Computed values

Calculations on AgGaSe2 (space group C2) with r²SCAN yield a V/N of 24.8 Å3/atom. Measurements on AgGaSe2 (I-42d) find a volume of 24.42 Å³/atom (diffraction).
With HSE, we obtain for AlRhPdZn (space group F-43m) a V/N of 13.6 Å3/atom.